Simulation summary

Compound & Symmetry & Case & Functional & Remark & Result & measured \\
\hline
HfSe$_8$Zr$_3$ & P$\bar{3}$m1, #164 & (0001) in-plane biaxial strain of +1.6% & r2SCAN+rVV10 & - & calculated band gap 0.7 eV & - \\
α-O$_3$W & P4/ncc, #130 & P = 2 GPa & PBEsol & - & volume 13 Å³ per atom & O3W (P4/ncc) at ambient pressure: volume = 13.74 Å³/atom (diffraction) \\
InS$_3$Zr$_2$ & P$\bar{3}$m1, #164 & - & PET-OMat-S (machine-learned potential) & - & volume 22 Å³ per atom & - \\
γ-Ge3N4 & Fd-3m & +3% uniaxial strain along [001], other dimensions held & HSE06@PBE & - & calculated band gap 2.9 eV & - \\
scheelite-type AgO$_4$Re & - & (100) in-plane biaxial strain of +3.6% & r2SCAN & - & electron effective mass 1.16 m₀ & - \\
K$_2$AuAs & Cmcm & biaxially strained by -1% in the (001) plane & PBEsol & doubtful & static ε$_r$ 13 & - \\
CN$_5$Ti$_6$ & P2/m, #10 & - & GFN1-xTB (tight binding) & - & volume 9 Å³ per atom & - \\
CoRu$_7$ & Cmmm, #65 & in the Fe$_7$Co lattice & PBE & - & magnetic moment 0.1 μB/atom & - \\
Ni2In3 & P-3m1 & - & WC & - & near-Fermi-level density of states (DOS, window half-width ≈ 0.2 eV) 0.340 states/eV per atom & - \\
C15 ZrZn2 & Fd-3m & - & PBE & - & near-Fermi-level density of states (DOS, window half-width ≈ 0.2 eV) 1.278 states/eV per atom & - \\
C$_2$CdInLa$_6$ & P4/mmm, #123 & (110) in-plane biaxial strain of +0.8% & MACE-MPA-0 (machine-learned potential) & - & energy relative to the unstrained structure 0.962 meV atom⁻¹; avg. in-plane stress (+ = tension) 0.682 GPa & - \\
GeP & - & freestanding sheet, both in-plane lattice constants changed by +1.5% & LDA & - & IP 5.8 eV & - \\
Nb$_2$Ru$_5$Ta$_3$ & P2/m, #10 & - & PBE & - & volume 16 Å³ per atom & - \\
MoW3 & Fm-3m & on the lattice of TaW3 & LAK & doubtful: the k-mesh, or the interpolation on it, may be too coarse & N(E$_F$) 0.451 states/eV per atom; ⟨v$_F$⟩ 5.424 10⁵ m/s & - \\
MgGe2ZrO5 & P3m1 & - & LDA & - & directionally averaged hole effective mass (harmonic mean) 3.976 m₀ & - \\
Al$_2$CuRh & P4/mmm, #123 & - & PBE & - & elastic stiffness constant C$_{13}$ 129.8 GPa; elastic stiffness constant C$_{33}$ 182.3 GPa; elastic stiffness constant C$_{44}$ 99.41 GPa & - \\
C$_3$GeSi$_3$Sn & C2, #5 & - & SCAN & - & enthalpy of formation 0.3 eV per atom & - \\
BiFe$_2$O$_6$Sb & Cm, #8 & - & SCAN & - & largest local magnetic moment (spin contribution) 4.087 Bohr magnetons & - \\
SnO & P63mc & - & r2SCAN+rVV10 & - & volume 20 Å³ per atom & SnO (P4/nmm): volume = 17.48 Å³/atom (diffraction) \\
Mg3ZnO4 & P4/mmm & - & r2SCAN & doubtful: it includes the strain energy of another functional's geometry & total-energy difference E − E_Cmmm 0.29 meV atom⁻¹ & - \\
GaS & - & freestanding sheet, both in-plane lattice constants changed by +1.2% & r2SCAN+D4 & - & calculated lowest direct bandgap 2.809 eV & - \\
WMo & R-3m & at 12 GPa & TPSS & - & near-Fermi-level density of states (DOS, window half-width ≈ 0.2 eV) 0.742 states/eV per atom; ⟨v$_F$⟩ 7.034 10⁵ m/s & - \\
GeO$_6$Zr$_2$ & Immm, #71 & - & MACE-MPA-0 (machine-learned potential) & - & enthalpy of formation -2.7 eV per atom & - \\
Ru2Ni & P4/nmm & - & PBEsol & - & near-Fermi-level density of states (DOS, window half-width ≈ 0.2 eV) 1.257 states/eV per atom & - \\
Ga4Te2SeS & Cm & - & PBEsol & - & enthalpy of formation -0.3 eV per atom & - \\
GePt$_4$Si$_3$ & Pm, #6 & - & PBEsol & - & volume 15 Å³ per atom & - \\
GeO$_6$SnZn$_2$ & R3, #146 & (0001) in-plane biaxial strain of +1% & PBE & - & energy relative to the unstrained structure 2.479 meV atom⁻¹; avg. in-plane stress (+ = tension) 3.635 GPa & - \\
AlBNP & Cm, #8 & - & r2SCAN & - & lattice parameter a 12.21 Å; lattice parameter b 3.152 Å; lattice constant c 5.074 Å; mass per unit volume 2.859 g cm⁻³; mean nearest-neighbour distance 1.795 Å; angle β between the conventional lattice vectors a and c 100.1 deg & - \\
Ba$_2$InO$_6$V & P4/mmm, #123 & - & r2SCAN & - & volume 14 Å³ per atom & - \\
C15 Al$_2$Sc & - & - & PBEsol & doubtful & near-Fermi-level density of states (DOS, window half-width ≈ 0.2 eV) 0.606 states/eV per atom & - \\
Mg2ZnO3 & P-3m1 & +2% uniaxial strain along [0001] & PBEsol & - & electron effective mass 0.29 m₀ & - \\
Mg$_5$S$_3$Se$_2$ & R3m, #160 & - & PBEsol & - & enthalpy of formation -1.3 eV per atom & - \\